Simulation summary

Li₁₇In₂₁O₄₀ in P1, no. 1; r2SCAN; magnetic moment per atom 0.00 μB/atom
stannic oxide in Pbca, no. 61; r2SCAN; magnetic moment per atom 0.00 μB/atom
LaAg₇Al₆O₁₄ in R3̄, no. 148; r2SCAN; magnetic moment per atom 0.00 μB/atom
HfAs2 in Pnma; r2SCAN; magnetic moment per atom 0.00 μB/atom
Pd₆Pt₁₉Cu₇ in R32, no. 155; r2SCAN; magnetic moment per atom 0.00 μB/atom
Cu2CdGeO4 in I-42m; r2SCAN; magnetic moment per atom 0.00 μB/atom
TlGd₄Al₃Nb₂O₁₆ in P2₁/c, no. 14; r²SCAN+rVV10 (remark: the magnetic order is undecided); magnetic moment per atom 0.00 μB/atom
Zn₆GaHfTiO₄N₅ in Cc, no. 9; HSE06; magnetic moment per atom 0.00 μB/atom
W₂Sn in P4/nmm, no. 129; r2SCAN; magnetic moment per atom 0.00 μB/atom
ZrW₂N₄ in Pnnm, no. 58; r²SCAN+rVV10; magnetic moment per atom 0.00 μB/atom
UPtSn in F4̄3m, no. 216; r²SCAN+rVV10; magnetic moment per atom 0.00 μB/atom
MgPt₄P in P4/mmm, no. 123; r2SCAN; magnetic moment per atom 0.00 μB/atom
Rh₃Cu₂Al₄ in I4/mmm, no. 139; revTPSS; magnetic moment per atom 0.00 μB/atom
LuSc₂N in P6₃/mmc, no. 194; r2SCAN; magnetic moment per atom 0.00 μB/atom
K₃SbO in Cm, no. 8; r²SCAN+rVV10; magnetic moment per atom 0.00 μB/atom
BaTaNiSe₃ in Cmcm, no. 63; r²SCAN+rVV10; magnetic moment per atom 0.00 μB/atom
lanthanum dioxycarbonate in C2/c, no. 15; r²SCAN+D4; magnetic moment per atom 0.00 μB/atom
Cs₂PtTe₂S in P1, no. 1; r²SCAN+rVV10; magnetic moment per atom 0.00 μB/atom
Ca4Al2Sb2Se3 in R-3m; r²SCANh; magnetic moment per atom 0.00 μB/atom
CaTmAu₂ in Fm3̄m, no. 225; MS2 (remark: 4f moments left out); magnetic moment per atom 0.00 μB/atom
PtMo2O8 in Pnnm; HSEsol; magnetic moment per atom 0.00 μB/atom
Li₂Hf₅B₈ in P3̄m1, no. 164; PBEsol; magnetic moment per atom 0.00 μB/atom
Ba₅Ta₄O₁₄ in C2/m, no. 12; r2SCAN; magnetic moment per atom 0.00 μB/atom
LiCaN in Pnma, no. 62; r2SCAN; magnetic moment per atom 0.00 μB/atom
Au2Hg in Cmcm; r²SCAN+D4; magnetic moment per atom 0.00 μB/atom
BaIn2Al4Se8 in P422; r²SCAN+rVV10; magnetic moment per atom 0.00 μB/atom
Hg₁₀GeTcSe₄S₈ in P1, no. 1; r²SCAN+rVV10; magnetic moment per atom 0.00 μB/atom
Mg2RhH6 in Fm-3m; r2SCAN; magnetic moment per atom 0.00 μB/atom
copper disulfide in Pbcn, no. 60; r2SCAN; magnetic moment per atom 0.00 μB/atom
MnNiAl₂ in R3̄m, no. 166; r2SCAN (remark: the magnetic order is undecided); magnetic moment per atom 0.00 μB/atom [expt.: Ni0.5Mn0.5Al (alloy, Pm-3m): saturation moment per atom 0.385 μB (4 K, vibrating sample magnetometry)]
SnPO₄ in C2, no. 5; r2SCAN; magnetic moment per atom 0.00 μB/atom
CaY₄Sb₄Te in P6₃mc, no. 186; r2SCAN; magnetic moment per atom 0.00 μB/atom